Computed values

Task: estimate the DFT (r2SCAN) result for calcite-type ScBO3 in R-3c.
Answer: CBM effective mass 1.46 m_e

Q: What does PW91 give for BaAu2 in P6/mmm?
A: The atomic volume is 29 Å³/atom.
Experimentally, it has a volume of 27.44 Å³/atom (diffraction).